First-principles data

NaAcOTe (space group P4/nmm) by DD-RSH-CAM with spin-orbit coupling → calculated E_g 3.37 eV
cesium tantalum tungsten oxide (CsTaW3O12) (space group R-3) by HSE06 hybrid DFT → calculated E_g 4.60 eV
Zr3N4 (space group Pnma) by HSE06 hybrid DFT → calculated E_g 1.98 eV; vs experimental value: band gap 1.8 eV (optical absorption)
PdSb32O47 (space group P1) by r2SCANh → calculated E_g 1.91 eV
Pb12Ti11TcO35F (space group Fmm2) by HSEsol → calculated E_g 1.26 eV
TlY3O6 (space group R-3) by HSE06 hybrid DFT → calculated E_g 3.67 eV
calcium indium oxide (Ca3In4O9) (space group C2/m) by HSE06 hybrid DFT → calculated E_g 3.68 eV
Li12Zr26N39 (space group P-3) by r2SCAN meta-GGA → calculated E_g 0.00 eV
K28H26O (space group Cm) by GW (G₀W₀@r2SCAN) → calculated E_g 3.64 eV
ordered In0.5Ga0.5As (space group P-42c) by HSE06 hybrid DFT → calculated E_g 0.69 eV; vs experimental value: In0.5Ga0.5As (alloy, F-43m): band gap 0.75 eV
Li2ZnGeSe2S2 (space group Pmn21) by DD-r2SCANH with spin-orbit coupling → calculated E_g 3.59 eV
potassium sodium mercury telluride (KNaHgTe) (space group F-43m) by HSE06 hybrid DFT → calculated E_g 1.86 eV